Simulation summary

PtCuNi [F-43m, #216] by GGA-PBE (remark: without LO-TO splitting) → ω_max(Γ) 242 cm-1
CaMgH4 [P2_1/m, #11], -0.75% equibiaxial strain in (010) by GGA-PBE (remark: without LO-TO splitting) → ω_max(Γ) 1396 cm-1
R8 Si, +1% equibiaxial strain in (0001) by GGA-PBEsol (remark: without LO-TO splitting) → ω_max(Γ) 476 cm-1 [measured: unstrained Si (diamond cubic, Fd-3m): highest zone-centre phonon = 520.4 cm⁻¹ (Raman spectroscopy)]
cubic InP [F-43m, #216] by r²SCAN (remark: without LO-TO splitting) → ω_max(Γ) 295 cm-1 [measured: highest zone-centre phonon = 306.9 cm⁻¹ (zinc blende (B3), confocal micro-Raman)]
Lu2Si2O7 [C2/m, #12], under uniaxial strain of -1.2% in the [100] direction by GGA-PBEsol (remark: without LO-TO splitting) → ω_max(Γ) 1107 cm-1
CdSnMgO3 [Pmm2, #25] by MACE-MPA-0 (machine-learned potential) (remark: without LO-TO splitting) → ω_max(Γ) 632 cm-1
B2 RuAl [Pm-3m] by GGA-PBE (remark: without LO-TO splitting) → ω_max(Γ) 308 cm-1
BaSnHf2O6 [P4/mmm, #123] by SevenNet-0 (machine-learned potential) (remark: without LO-TO splitting) → ω_max(Γ) 739 cm-1
FeBi2SnO6 [Cm] by SevenNet-0 (machine-learned potential) (remark: not the ground state; without LO-TO splitting) → ω_max(Γ) 597 cm-1
InGaAlAs3 [P3m1, #156] by PET-OMat-S (machine-learned potential) (remark: without LO-TO splitting) → ω_max(Γ) 345 cm-1
TaMoCo6 [P4/mmm] by PET-OMat-S (machine-learned potential) (remark: without LO-TO splitting) → ω_max(Γ) 252 cm-1
4H-Ge [P6_3/mmc, #194], +0.75% equibiaxial strain in (0001) by Tersoff (force field) (remark: without LO-TO splitting) → ω_max(Γ) 328 cm-1 [measured: unstrained Ge (diamond type, Fd-3m): highest zone-centre phonon = 301 cm⁻¹ (Raman scattering)]